BeZn3S4 in P-43m by PBEsol (remark: without LO-TO splitting) → highest zone-center phonon 510 cm⁻¹
KLiZrF6 in P312 by HSE06 → bulk modulus 25 GPa
parascandolaite (potassium magnesium fluoride), +1.12% shear strain between [001] and [110] by PBEsol (remark: without LO-TO splitting) → highest zone-center phonon 470 cm⁻¹; vs experiment: unstrained KMgF3 (Pm-3m): highest zone-centre phonon = 456.7 cm⁻¹ (single crystal, infrared reflectivity at room temperature)
MgMnPt4Au2N2 in I4/mmm, on the lattice of MgMnNi4Au2N2 by PBEsol+DMFT → calculated band gap 0.00 eV